1. CaRaSe2 (space group R-3m): HISS calculated lowest direct bandgap 3.663 eV
2. Hg3NI3 (space group Pm): HISS+SOC calculated bandgap energy 1.03 eV
3. SeO2 (space group P212121): DD-RSH-CAM calculated lowest direct bandgap 5.882 eV
4. Al5Ir (space group Pmmm): DFT (PBEsol) volume per atom 15.0 Å³/atom
5. In3PtLa4 (space group Pmm2): DFT-LDA calculated bandgap energy 0.00 eV
6. CrVO4-type VInO4: r2SCAN meta-GGA lattice thermal conductivity (κ_xx + κ_yy + κ_zz)/3 at 300 K 11.93 W/m-K, average lattice thermal conductivity of the isotopically pure crystal at 300 K 11.94 W/m-K
7. hcp Ru: DFT-LDA density of states within about 0.2 eV of the Fermi energy 0.741 states/eV per atom, avg. Fermi velocity v_F 7.196 10⁵ m/s, Hill shear modulus 220.4 GPa, Hill-averaged Young's modulus 552.3 GPa, single-crystal elastic constant C11 658.1 GPa, single-crystal elastic constant C12 227.1 GPa [experiment: shear modulus = 172.7 GPa, Young's modulus = 431.49 GPa (polycrystal, 298 K), C11 = 562.6 GPa (hcp, single crystal, 298 K, adiabatic), C12 = 188 GPa (hcp, 300 K)]
8. AlB2 (space group P6/mmm), +1% uniaxial strain along [0001]: HISS (remark: without LO-TO splitting) ω_max(Γ) 1044 1/cm [experiment: unstrained AlB2 (hexagonal AlB2-type, P6/mmm): highest zone-centre phonon = 980 cm⁻¹ (Raman scattering)]
9. Ga4In2PAs5 (space group Pmm2): PET-MAD-S 1.6 (machine-learned potential) volume per atom 24.1 Å³/atom
10. Pb2TiNbO6 (space group P4/mmm), +2% biaxial strain in the (001) plane, other dimensions held: HISS density of states within about 0.2 eV of the Fermi energy 0.212 states/eV per atom, total energy per atom referenced to zero strain 14.63 meV per atom, average of the two in-plane principal stresses (tension taken as positive) 8.878 GPa
11. SnZrSe2Te2 (space group P3m1): rVV10 single-crystal elastic constant C33 35.10 GPa, single-crystal elastic constant C44 5.77 GPa, Poisson's ratio (Hill) 0.328
12. AlZnPdTi (space group F-43m): HSE06 hybrid DFT volume per atom 14.9 Å³/atom
13. RhSb (space group P63/mmc): BEEF-vdW (remark: without LO-TO splitting) ω_max(Γ) 221 1/cm
14. Pb2O3 (space group P21/c): HISS calculated bandgap energy 2.39 eV
15. Ti2V2CN3 (space group Cmmm): DFT-LDA E_f -1.56 eV atom⁻¹
16. CaCl4 (space group P-1), using the SrCl4 cell parameters: HSE06 hybrid DFT calculated lowest direct bandgap 4.130 eV